Simulation summary

Measurements on unstrained SrO (NaCl type, Fm-3m) find a smallest direct gap of 5.79 eV (single crystal, 2 K, direct gap at X point). With CAM-B3LYP, we obtain for SrO in P63mc (on the lattice of BaO) a calculated direct band gap of 6.428 eV. Experiment gives unstrained ZnWO4 (wolframite, P2/c) a highest zone-centre phonon of 906.9 cm⁻¹ (298 K, highest Raman-active mode, Ag; infrared modes not listed, Raman spectroscopy). With DFT (r2SCAN), we obtain for ZnWO4 in P2/c, #13 (+1% [010] uniaxial strain) (remark: without LO-TO splitting) a maximum zone-center phonon frequency (no LO-TO splitting) of 900 cm⁻¹. Calculations on Ti2AlSb3 in P-4m2 with MACE-MPA-0 (machine-learned potential) yield a lowest q = 0 optical phonon frequency ν_opt (minus sign if imaginary) of 86.46 cm⁻¹. Calculations on CaSn2Se3 in Immm, #71 (sheared by +2.25% between the [001] and [010] axes) with DFT (r2SCAN) (remark: doubtful: the cell may not be fully relaxed) yield a mean nearest-neighbour (NN) spacing of 2.981 angstrom, a shortest Se–neighbor distance in the first coordination shell of 2.977 angstrom and a d_max from Se to its first coordination shell of 3.053 angstrom. With DFT (LDA), we obtain for KInI2 in R3m, #160 a calculated band gap E_g of 2.17 eV. Calculations on Zr3ScAu4 in I4mm, #107 with revTPSS (remark: doubtful: it includes the strain energy of another functional's geometry) yield a ΔE_f of -0.56 eV atom⁻¹. With GFN1-xTB (tight binding), we obtain for W4S7Se in Cm, #8 (remark: doubtful: it relaxed to a cell whose proportions differ from the given one's by over 8%) a calculated direct band gap of 1.904 eV. Calculations on ScAlN2 in R-3m, #166 (2.5 GPa) with DFT (r2SCAN) yield a lowest q = 0 optical phonon frequency ν_opt (minus sign if imaginary) of 229.2 cm⁻¹, a direction-averaged lattice contribution to the thermal conductivity at 300 K of 30.24 W/(m K), a κ_lat ⊥ c at 300 K of 29.82 W/(m K), a lattice thermal conductivity in the c direction at 300 K of 31.08 W/(m K) and a directionally averaged lattice thermal conductivity at 300 K without isotope scattering of 30.25 W/(m K). Calculations on MgSiPSb in I212121 (on the lattice of MgSiPAs) with hybrid DFT (HSE06) yield a calculated band gap E_g of 1.01 eV. Calculations on CoNiGeSi3 in R3m, #160 with DFT (r2SCAN) yield a lattice parameter along the a axis of 3.813 angstrom, a length of lattice vector c of 18.81 angstrom, a density ρ of 5.775 g/cm3, a mean nearest-neighbour (NN) spacing of 2.303 angstrom, a shortest Ni–neighbor distance in the first coordination shell of 2.341 angstrom and a d_max from Ni to its first coordination shell of 2.476 angstrom. With LAK, we obtain for CuAl3P2Se2 in P-4m2, #115 (remark: doubtful) a hole eff. mass (directional harmonic avg.) of 0.794 mₑ. With DFT (r2SCAN), we obtain for LiSn2I5 in C2, #5 (+2% [100] uniaxial strain) (remark: without LO-TO splitting) a maximum zone-center phonon frequency (no LO-TO splitting) of 207 cm⁻¹. With MACE-MPA-0 (machine-learned potential), we obtain for SmIr2Sn2 in I4/mmm, #139 an elastic stiffness c44 of 37.45 GPa, a Hill-averaged Poisson ratio of 0.370, a longitudinal wave speed c_L in a polycrystal of 3.744 km/s, a polycrystalline transverse sound velocity of 1.699 km/s and a Debye characteristic temperature from elastic data of 205.0 K. Calculations on Sc3Pd2Ru in P4/mmm, #123 with MACE-MPA-0 (machine-learned potential) yield an arithmetic mean of the Voigt and Reuss shear moduli of 46.92 GPa, an E_VRH of 123.8 GPa, an elastic stiffness c11 of 189.3 GPa, an elastic stiffness c12 of 75.50 GPa, an elastic stiffness c13 of 85.66 GPa and an elastic stiffness c33 of 155.1 GPa. Experimentally, LaSi (Pnma) has a volume of 25.16 Å³/atom (diffraction). With DFT (PBEsol), we obtain for FeB-type LaSi an atomic volume of 24.8 Å³/atom. Calculations on La2TeS in P63/mmc, #194 with LAK yield a ΔE_f of -2.06 eV atom⁻¹. With hybrid DFT (HSE06), we obtain for orthorhombic SrCuO2 ((010)-plane biaxial strain: -2%) an atomic volume of 13.9 Å³/atom. With AM05, we obtain for BaIn2S2Se2 in Cccm, #66 a hole eff. mass (directional harmonic avg.) of 0.677 mₑ. Calculations on RbCdYBr3Cl3 in P1, #1 with DFT (r2SCAN) yield a max. Γ phonon freq. (computed cell) of 256.8 cm⁻¹ and an enthalpy of mixing ΔH_mix from the P312 end members RbCdYBr6 and RbCdYCl6 of -1.560 meV atom⁻¹. With revM06, we obtain for Cs3SeO4H in P-43m a calculated band gap E_g of 4.25 eV. With optB88-vdW, we obtain for CrC in Fm-3m, #225 (remark: without LO-TO splitting) a maximum zone-center phonon frequency (no LO-TO splitting) of 469 cm⁻¹. With PET-OMat-S (machine-learned potential), we obtain for Sc2NbZn in P4/mmm (-3.6% biaxial strain in the (100) plane) a lowest q = 0 optical phonon frequency ν_opt (minus sign if imaginary) of 117.6 cm⁻¹. With DFT (PBEsol), we obtain for HfZrPd2 in Pmmm, #47 a lowest q = 0 optical phonon frequency ν_opt (minus sign if imaginary) of 93.52 cm⁻¹. Calculations on HfNbF6 in Fm-3m, #225 with DFT (r2SCAN) (remark: doubtful: a missing or small moment may come from starting with too little spin, or none; without LO-TO splitting) yield a maximum zone-center phonon frequency (no LO-TO splitting) of 540 cm⁻¹. With optB88-vdW, we obtain for BaGaAlSe4 in P4/nbm a max. Γ phonon freq. (computed cell) of 378.2 cm⁻¹. In experiments on unstrained MnNi3 (ordered fcc, Pm-3m), the band gap is 0 eV (metallic, no gap). With PBEsol+DMFT, we obtain for Cu3Au-type MnNi3 ((001)-plane biaxial strain: +0.8%) a calculated band gap E_g of 0.00 eV. With HISS, we obtain for BaRaPdO3 in C2/c, #15 a calculated band gap E_g of 2.55 eV. With DFT (PBEsol), we obtain for Ca2NF in Fd-3m, #227 a ΔE_f of -2.11 eV atom⁻¹. With hybrid DFT (HSE06), we obtain for ScTiN in P-6m2, #187 a lowest q = 0 optical phonon frequency ν_opt (minus sign if imaginary) of 101.7 cm⁻¹. With PBEsol on HSE06 bands + spin-orbit coupling, we obtain for rutile GeO2 in P42/mnm (+1.6% uniaxial strain along [110]) a directionally averaged electron mobility at 300 K of 398.5 cm²/Vs, an electron mobility μ_e in the loading direction at T = 300 K of 350.7 cm²/Vs and a μ_n (⊥ stress, avg., 300 K) of 422.4 cm²/Vs. Calculations on Ca3PbS4 in P4/mmm with DFT (LDA) yield a ΔE_f of -1.92 eV atom⁻¹. Calculations on BaPt3P in P4mm, #99 with PET-MAD-S 1.6 (machine-learned potential) yield a bulk modulus of 121 GPa.